First-principles data

Si2BrF7 [No. 1] by rev-vdW-DF2 → mean atomic volume 18.8 Å3/atom
RbCr2SbTe2 [P-6m2] by r2SCAN+rVV10 → mean atomic volume 27.4 Å3/atom
CaCd2As2 [P-3m1] by r²SCAN → mean atomic volume 24.2 Å3/atom [measured: volume 23.99 Å³/atom (diffraction)]
BeFe4P [No. 97] by GGA-PBE → mean atomic volume 10.5 Å3/atom
RhRuMnP [No. 129] by r²SCAN → mean atomic volume 13.0 Å3/atom
AuBiSeCl2 [No. 63] by r2SCAN+D3 → mean atomic volume 25.6 Å3/atom
Nb2Ti4Mg3N9 [No. 88] by r²SCAN → mean atomic volume 9.9 Å3/atom
Al6Ni3Si [No. 166] by r²SCAN → mean atomic volume 14.1 Å3/atom
Be4CsSbAs2 [No. 123] by r2SCAN+rVV10 → mean atomic volume 19.9 Å3/atom
LiSO3F [No. 148] by r2SCAN+rVV10 → mean atomic volume 11.5 Å3/atom [measured: LiSO3F (C2/m): volume 13.50 Å³/atom (diffraction)]
MnAgK2Cl6 [No. 14] by GGA-PBE → mean atomic volume 26.8 Å3/atom
Sr3Ni2O12P2 [No. 12] by r2SCAN+U → mean atomic volume 12.5 Å3/atom